We ran r2SCAN meta-GGA on AgGaPt₂ [P4/mmm] and found that its length of lattice vector a is 2.896 angstrom, its unit cell dimension c is 7.357 angstrom, its mass density is 15.28 g/cc and its mean distance to the closest neighbouring atom is 2.678 angstrom.

When MoRuTi₂ [P4/mmm] is calculated with r2SCAN meta-GGA, the minimum optical phonon frequency ω_min at the Γ point (imaginary modes negative) is 147.5 cm⁻¹.

When Co₂SnZn [Fm-3m] ((110) biaxial strain, ε∥ = +2.4%, ε⊥ = 0) is calculated with r2SCAN meta-GGA (remark: without LO-TO splitting), the top zone-centre optical mode is 217 cm⁻¹.

We ran MACE-MPA-0 (machine-learned potential) on Cu₃InO₂ [R-3m] (pressure: 5 GPa) (remark: doubtful: it relaxed to a cell whose proportions differ from the given one's by over 8%) and found that its mean atomic volume is 15 Å³/atom.

We ran HSE06 hybrid DFT on HfN₂Sc [P6₃/mmc] and found that its DOS within ~0.2 eV of EF is 0.215 states/eV per atom.

When CsNaH2 [R3m] is calculated with r2SCAN meta-GGA (remark: doubtful: two programs disagree under PBEsol), the low-frequency dielectric constant is 14.

When Ba₂SiZn [Amm2] is calculated with r2SCAN meta-GGA, the DOS within ~0.2 eV of EF is 0.535 states/eV per atom and the average Fermi velocity is 1.717 10⁵ m/s.

When C₆Ti₅W [P-6m2] (at the lattice parameters of WMo₅C₆) is calculated with DFT (PBEsol), the DOS within ~0.4 eV of EF is 0.497 states/eV per atom.

When Fe₂IrRuSi₄Sr₂ [C222] is calculated with DFT-LDA, the DOS within ~0.2 eV of EF is 0.779 states/eV per atom, the degree of spin polarisation around EF is -26.86 % and the maximum spin magnetic moment on a single atom is 0.573 μ_B.

When Ni5GeAl [P4/mmm] is calculated with r2SCAN meta-GGA, the mass density is 7.767 g/cc, the mean distance to the closest neighbouring atom is 2.396 angstrom, the length of lattice vector a is 3.650 angstrom, the unit cell dimension c is 6.306 angstrom and the mean distance between the aluminum site and the 8 closest atoms is 2.373 angstrom.

We ran r2SCAN meta-GGA on CaS₂Se₃Sr₄ [Cm] and found that its mass density is 4.008 g/cc, its mean distance to the closest neighbouring atom is 2.975 angstrom, its length of lattice vector a is 13.65 angstrom, its b is 6.144 angstrom, its unit cell dimension c is 9.652 angstrom and its β (conventional cell) is 134.9 deg.

When CuIrPt₂ [Pmmm] is calculated with r2SCAN meta-GGA, the DOS within ~0.2 eV of EF is 1.017 states/eV per atom and the average Fermi velocity is 2.990 10⁵ m/s.

We ran PET-OMAD-S (machine-learned potential) on O₈SbVY₂ [I-4m2] and found that its elastic stiffness coefficient c44 is 44.39 GPa, its Poisson's ratio from the Hill-averaged bulk and shear moduli is 0.332, its longitudinal sound velocity vl (polycrystalline) is 6.398 km/s, its aggregate shear-wave velocity VS is 3.210 km/s and its Debye temperature from elastic constants is 446.2 K.

We ran HSE06+D3(BJ) on NbO₄W [Pm] and found that its calculated energy band gap is 0.0 eV.

When Zn2ZrTiN4 [P2/m] is calculated with PET-MAD-S 1.6 (machine-learned potential), the bulk elastic modulus is 202 GPa.

We ran BEEF-vdW on AsB₅N₂P₂ [I-4m2] and found that its mean atomic volume is 10 Å³/atom.

When CuGaSn [Fmmm] is calculated with PET-OMat-S (machine-learned potential), the mean atomic volume is 18 Å³/atom.

We ran optB88-vdW on Pd₃SrZn₂ [P6/mmm] and found that its formation energy is -0.7 eV/atom.

When Au₄HfMg₂Zr [P4/mmm] is calculated with PET-MAD-S 1.6 (machine-learned potential), the bulk elastic modulus is 87 GPa.

When PtAl3 [P-3m1] is calculated with HSE06 hybrid DFT (remark: doubtful: it includes the strain energy of another functional's geometry), the formation energy is -0.4 eV/atom.

We ran DFT (PBEsol) on K2HOCl [P21/m] (-1% uniaxial strain along [001]) and found that its minimum optical phonon frequency ω_min at the Γ point (imaginary modes negative) is 57.29 cm⁻¹, its orientationally averaged electronic relative permittivity εr,∞ is 2.433 and its static refractive index n(0) averaged over directions is 1.560.

We ran MACE-MPA-0 (machine-learned potential) on InGa5As6 [P31m] and found that its mean atomic volume is 25 Å³/atom.

We ran Stillinger-Weber (force field) on Cd₄SeTe₅Zn₂ [P3m1] (+3% (0001) biaxial strain) and found that its minimum optical phonon frequency ω_min at the Γ point (imaginary modes negative) is 25.65 cm⁻¹.

We ran PET-OMat-S (machine-learned potential) on Hf₃Zn [P4/mmm] and found that its elastic stiffness coefficient c44 is 82.31 GPa, its Poisson's ratio from the Hill-averaged bulk and shear moduli is 0.280, its longitudinal sound velocity vl (polycrystalline) is 3.812 km/s, its aggregate shear-wave velocity VS is 2.108 km/s and its Debye temperature from elastic constants is 256.0 K.

When MoVZr₂ [Fm-3m] is calculated with AM05 (remark: not the ground state), the mean atomic volume is 18 Å³/atom.

When Cd₅SSe₃Te [P1] is calculated with DFT (PBEsol), the average electron effective mass is 0.06 m_0.

We ran HSE06 hybrid DFT on AlCOY [R-3m] and found that its calculated energy band gap is 1.3 eV.

When PtRu₅ [P-62m] is calculated with DFT (PBEsol), the room-temperature resistivity is 16 μΩ cm.

When ScNb2B6 [P6/mmm] is calculated with r2SCAN meta-GGA (remark: without LO-TO splitting), the top zone-centre optical mode is 826 cm⁻¹.

When Ir₄Ru [R-3m] is calculated with DFT-LDA, the DOS within ~0.2 eV of EF is 0.887 states/eV per atom.

We ran DFT-LDA on CuPd₂Zn [Fm-3m] ((110) biaxial strain, ε∥ = +1.6%, ε⊥ = 0) and found that its DOS within ~0.2 eV of EF is 0.179 states/eV per atom and its average Fermi velocity is 9.299 10⁵ m/s.

We ran SCAN on alpha-SnS [Pnma] (+1% biaxial strain in the (100) plane) (remark: doubtful: the result may owe much to the strain of another method's geometry) and found that its calculated smallest direct gap is 1.487 eV. Measurements on unstrained SnS (alpha-SnS, orthorhombic Pnma) find a smallest direct gap of 1.3 eV (single crystal, 300 K, spectroscopic ellipsometry).